Calculated properties

DFT (r2SCAN) predicts that Pt2PbS3 in #92 has a ρ_calc of 8.20 g cm⁻³, a decomposition energy ΔE_d (compound minus competing phases) of 46 meV/atom and a cohesive energy of 4.38 eV/atom.

r2SCAN, harmonic predicts that Hg2Ga4GeSiP8 in Pm has a min ω_opt(Γ) (r2SCAN, < 0 if imaginary) of 45 1/cm, a maximum Γ-point phonon frequency ω_max (r²SCAN, no non-analytic term correction) of 478 1/cm, a lowest phonon frequency at cell-doubling wave vectors from r2SCAN (negative values denote imaginary modes) of 43 1/cm, a softest unstable phonon frequency calculated with the r2SCAN functional (negative, or 0 if there is none) of 0 1/cm, an upper limit of the r2SCAN phonon spectrum of 491 1/cm and a ⟨ω_ph⟩ (r2SCAN) of 242 1/cm.

hybrid DFT (HSE06) predicts that Au3AsS3 in R3c has a calculated E_g^dir of 2.52 eV.

DFT (r2SCAN) gives Bi3Au3La3As in #161 (temperature: 300) a κ_L along the highest-κ direction at 300 K (r2SCAN, BTE) of 1.14 W/mK, an average lattice thermal conductivity κ_L at 300 K without isotope scattering (Boltzmann transport equation, r2SCAN) of 1.04 W/mK, a four-phonon contribution to the total scattering rate of heat-carrying phonons at 300 K (BTE, r2SCAN) of 7.1 %, a mean free path above which phonons carry half of the heat at 300 K (Boltzmann transport, r²SCAN) of 53.7 nm, an a-axis lattice thermal conductivity at 300 K (r2SCAN, phonon BTE) of 0.99 W/mK and a b-axis κ_l at T = 300 K obtained by solving the BTE with the r²SCAN functional of 0.99 W/mK.

DFT (r2SCAN) predicts that AlGaLiSiSb in #160 has a calculated band-gap energy of 0.60 eV.

hybrid DFT (HSE06) gives thortveitite-type Y2Si2O7 (temperature: 300) a lattice thermal cond. κ_latt ∥ c (T = 300 K, HSE06, Boltzmann eq.) of 9.59 W/mK. In experiments on it, the thermal conductivity is 6.3 W/(m K) (polycrystal, 295 K, steady-state thermoreflectance).

r2SCAN+rVV10, for the best-conducting or the mean polarisation gives Li3Y4MgSn4Bi4 in P-42m (remark: above a zero of ε1 at 1.75 eV that is too damped to count) a lowest plasmon excitation energy (polarization-averaged or polarized along the best-conducting direction) of 13.72 eV.

DFT (r2SCAN) predicts that Ti6PtPb in Pm-3 has a volume per atom of 17.0 Å³ per atom.

DFT (r2SCAN) predicts that ScSe in #194 has an intrinsic resistivity at 300 K of 67.1 micro-ohm cm.

r2SCAN+U gives V2CaO5 in #59 a ρ_calc of 3.69 g cm⁻³ and a decomposition energy ΔE_d (compound minus competing phases) of -16 meV/atom.

DFT (r2SCAN) gives TiLiO2 in #141 a ρ_calc of 4.18 g cm⁻³, a decomposition energy ΔE_d (compound minus competing phases) of -18 meV/atom, a cohesive energy of 5.86 eV/atom and a N(E_F) of 0.26 per eV per atom. Experiment gives TiLiO2 (Fm-3m) a density of 3.8 g/cm³ (powder, cubic, disordered Li and Ti).

hybrid DFT (HSE06) gives Ge7SiO16 in #65 a volume per atom of 9.1 Å³ per atom.

DFT (r2SCAN) gives the GaScTeO6(110) surface in #102 a surface energy per unit area of 1.21 J m⁻².

r2SCAN+U gives V5Ta3O20 in #1 an electronic contribution to the dielectric constant of 4.60, a lowest optical phonon frequency of 26 1/cm, a top of the phonon spectrum at Γ with the LO–TO correction applied of 1067 1/cm, a greatest of the three principal refractive indices of 2.23 and a maximum principal-axis Born charge Z* for V of 9.57 e.

DFT (r2SCAN) predicts that Ti5Cu12O16 in #197 has an enthalpy of formation of -1.60 eV/atom.

r2SCAN+rVV10 predicts that Cd4AsPI2 in Pc has a volume per atom of 32.4 Å³ per atom.

PBEsol, Reuss's bound at 300 K gives beta-Ga2O3 a B_R (300 K, PBEsol) of 163.4 GPa. As measured, it has a bulk modulus of 182.6 GPa (single crystal, resonant ultrasound spectroscopy).

r2SCAN+rVV10 gives In4ON3 in #215 a minimum principal-axis plasma energy ħω_p,min of 3.38 eV, a ratio of the second-largest to the largest principal plasma energy of 1, a flat-surface absorptance averaged over the solar spectrum of 67 %, a T_vis (daylight, 10 nm thick film) of 96 %, a −Re(ε)/Im(ε) at a wavelength of 633 nm of 0.00 and a R at 633 nm of 5 %.

G0W0 from r2SCAN predicts that Zr5Zn4 in I4/mmm (start: r²SCAN) has a G0W0 electron lifetime at 2 eV of 4.5 fs, an inelastic mean free path (IMFP) of 2 eV electrons from G₀W₀ of 1.8 nm, a G0W0 hole lifetime at 2 eV of 3.1 fs, a hole IMFP at 2 eV (G0W0) of 1.1 nm and an inelastic mean free path (IMFP) of 5 eV electrons from G₀W₀ of 0.4 nm.

DFT (r2SCAN) gives CsAlSeS in Cc a magnetic moment of 0.00 μ_B/atom.

DFT (r2SCAN) gives Be4SeO7 in #216 an incompressibility of 201 GPa.

DFT (r2SCAN) predicts that AlBe2Rh in #225 has a magnetic moment of 0.00 μ_B/atom.

DFT (r2SCAN) gives ZrCs2Te3 in #14 an enthalpy of formation of -1.27 eV/atom.

r2SCAN with the gap of HSE06, with independent particles gives MgBiLaSiO6 in #4 a maximum principal long-wavelength index of refraction of 2.16 and an effective single-oscillator energy of 8.8 eV.

r2SCAN+rVV10 predicts that the β-VNaO3(100) surface has a surface energy per unit area of 0.40 J m⁻².

DFT (r2SCAN) predicts that RbAuAl2Te4 in P-1 has an incompressibility of 9 GPa.

hybrid DFT (HSE06) predicts that Sn7Au6Si3P12 in #146 has a calculated band-gap energy of 0.59 eV.

r2SCAN+U gives FeMg4O5 in #87 a G of 118 GPa and an E-modulus of 286 GPa.

DFT (PBEsol) gives Na2NiBeGa4As3 in R3m a magnetic moment of 0.00 μ_B/atom.

hybrid DFT (HSE06) gives SnCdTl2Te4 in #121 a calculated band-gap energy of 1.00 eV.

DFT (r2SCAN) gives TiAl2ZnN4 in #7 a max. k_t² of 4.1 %, a highest longitudinal piezoelectric charge constant of 6.0 pC/N, a maximum longitudinal piezoelectric constant e_33 of 1.19 C m⁻², a maximum effective transverse piezoelectric coefficient e31,f of 0.87 C m⁻², a maximum longitudinal piezoelectric voltage coefficient of 50.0 mV m/N and a highest thin-film figure of merit for energy harvesting (e31,f²/ε) of 6.6 GPa.

hybrid DFT (HSE06) predicts that trigonal Mg3As2 has a p-type Fermi surface complexity factor calculated with the HSE06 hybrid functional of 2.3, a HSE06 hole effective mass along the lightest direction of 0.12 mₑ, a HSE06-calculated hole mass m_h along the highest-mass direction of 1.24 mₑ, a smallest HSE06 direct gap between the top two valence bands near the band edge of 0.38 eV, an assured HSE06 complexity factor for holes of 2.3 and an assured m*_DOS,h (HSE06) of 0.52 mₑ.